orthorhombic Al3Pt5 (Cmmm) was studied in PBEsol, where its heat of formation equals -0.92 eV/atom. In the lab, Al3Pt5 (Pbam) shows a formation enthalpy of -704 kJ/mol (quoted from the de Boer and Pretorius compilations).

Cd4S3O (P-43m) was studied in PBEsol, where its heat of formation equals -0.68 eV/atom.